Computed values

| compound | space group | case | functional | remark | result | experimental value |
|---|---|---|---|---|---|---|
| Pb2CO2 | I-4m2, no. 119 | - | PBE+D3(BJ) | - | average volume per atom 16.4 A^3/atom | - |
| β-quartz SiO2 | - | +1% isotropic strain within the (0001) plane | PET-OMat-S (machine-learned potential) | without LO-TO splitting | highest optical phonon frequency at Γ 1155 cm⁻¹ | unstrained SiO2 (P42/mnm): highest zone-centre phonon 966.2 cm⁻¹ (Raman) |
| Ag3Cu3Sn2 | Amm2, no. 38 | +1.6% isotropic strain within the (001) plane | PBEsol | - | computed bandgap energy 0.00 eV | - |
| NbFeCoSi | F-43m | +3% uniaxial strain along [110] | PBEsol | - | density ρ 7.941 g/cc; mean nearest-neighbor separation 2.486 Å; shortest Fe–X distance (X in the first shell) 2.488 Å; longest Fe bond length in the first coordination shell 2.554 Å; average transverse strain -0.953 % | - |
| Pb3Si5 | P3m1 | +4.5% shear strain between [11-20] and [1-100] | rev-vdW-DF2 | - | computed bandgap energy 0.00 eV | - |
| Au2ZnGeS4 | I-42m, no. 121 | at 6 gigapascals | PBE0 | - | computed E_g (direct) 1.516 eV | - |
| polydymite (Ni3S4) | - | -1.5% uniaxial deformation along [111] | r2SCAN | - | computed bandgap energy 0.00 eV | - |
| YSc3Ga2N6 | Pmm2, no. 25 | - | LDA | - | computed bandgap energy 0.77 eV | - |
| Y2ScInN4 | Cm, no. 8 | - | PBE0+D3(BJ)-ATM | - | computed bandgap energy 2.70 eV | - |
| Hg2Cd | I4/mmm | - | PBEsol | - | electronic density of states near the Fermi level (within about 0.2 eV) 0.295 states/eV per atom | - |
| Bi2RuCoO6 | C2/m, no. 12 | at 3 gigapascals | r2SCAN | doubtful | net magnetic moment μ 0.45 μB per atom | - |
| K3W4O12 | Im-3m, no. 229 | - | PET-MAD-S 1.6 (machine-learned potential) | - | average volume per atom 12.4 A^3/atom | - |
| cubic perovskite BaCrO3 | Pm-3m, no. 221 | - | PBE | not the ground state | formation energy -2.30 eV per atom | - |
| MoReP2Cl2 | P-6m2 | at 1 GPa | PBE+D3(BJ) | - | average volume per atom 16.2 A^3/atom | - |
| h-BN | - | +1% uniaxial deformation along [11-20] | HSE06@PBE | - | computed E_g (direct) 4.824 eV | BN (hexagonal layered, P63/mmc): smallest direct gap 6.36 eV (film, 300 K, photocurrent excitation spectroscopy) |
| CdZnS2 | P-4m2, no. 115 | at 4.5 gigapascals | PBE | - | lowest q = 0 optical phonon frequency ν_opt (minus sign if imaginary) 61.91 cm⁻¹; mean high-frequency relative permittivity 6.056; orientationally averaged refractive index in the long-wavelength limit 2.461 | - |
| Zr2Ga3Al3 | I-4m2, no. 119 | - | r2SCAN | - | computed bandgap energy 0.00 eV | - |
| C15 ScAl2 | - | - | PBE | without LO-TO splitting | highest optical phonon frequency at Γ 473 cm⁻¹ | - |
| Na2Te3 | Cmce, no. 64 | - | PBE+D3(BJ) | - | average electron effective mass 0.19 m0 | - |
| Ti2NbTa2C5 | R3m, no. 160 | -1% uniaxial deformation along [1-100] | PET-OMat-S (machine-learned potential) | - | average volume per atom 10.8 A^3/atom | - |
| KInF4 | I4/mcm, no. 140 | - | SevenNet-0 (machine-learned potential) | doubtful | second-order elastic constant C44 8.81 GPa; Poisson's ratio (Hill) 0.351 | - |
| Na4Au2SbAs | Amm2, no. 38 | -0.75% isotropic strain within the (100) plane | PBEsol | doubtful: the gap is so narrow that the bands may be inverted | direction-averaged hole mass m_h (harmonic mean) 0.257 m0 | - |
| Ca2HfSnO6 | C2/m, no. 12 | - | r2SCAN | - | formation energy -3.06 eV per atom | - |
| rocksalt NbC | Fm-3m, no. 225 | - | MS2 | - | second-order elastic constant C44 178.2 GPa; Poisson's ratio (Hill) 0.220; aggregate compressional wave velocity V_P 8.829 km/s; transverse wave speed c_T in a polycrystalline solid 5.291 km/s; θ_D^el 781.3 K | C44 150 GPa (rock salt, single crystal), Poisson's ratio 0.22 (experiment of Brown et al. 1966), Debye temperature 637 K (NaCl type, 298 K, diffraction, X-ray Debye-Waller factors) |
| Sc2V2CoCu | P4/mmm | - | PET-OMat-S (machine-learned potential) | - | second-order elastic constant C44 60.07 GPa; Poisson's ratio (Hill) 0.327; aggregate compressional wave velocity V_P 5.347 km/s; transverse wave speed c_T in a polycrystalline solid 2.712 km/s; θ_D^el 362.3 K | - |
| B2AlP2As | P3m1, no. 156 | +2.4% strain along [0001], no Poisson relaxation | PBEsol | - | strain energy 7.691 meV per atom; longitudinal stress in uniaxial tension (+) or compression (−) 6.735 GPa | - |
| wurtzite ZnO | - | +1.5% uniaxial deformation along [11-20] | PBE | without LO-TO splitting | highest optical phonon frequency at Γ 507 cm⁻¹ | ZnO (P63mc): highest zone-centre phonon 552 cm⁻¹ (the silent B1 mode, at 10 K, by inelastic neutron scattering, on a single crystal) |
| AuCoPO4 | Cmcm, no. 63 | - | r2SCAN | - | largest local spin magnetic moment μ_spin 2.730 μ_B | - |
| NiSiN2 | P3m1 | - | PBE | - | density of states at the Fermi level 0.606 states/eV per atom; ⟨v_F⟩ 2.506 10⁵ m/s | - |
| K2TaVO6 | Amm2, no. 38 | -0.75% isotropic strain within the (001) plane | PBEsol | - | longest K bond length in the first coordination shell 2.844 Å; lattice strain perpendicular to the (001) planes 0.537 % | - |
| In2MnFeO6 | P-6m2, no. 187 | - | PBEsol | - | net magnetic moment μ 0.86 μB per atom | - |
| Ga3AlAs4 | P3m1, no. 156 | - | PBEsol | without LO-TO splitting | highest optical phonon frequency at Γ 364 cm⁻¹ | - |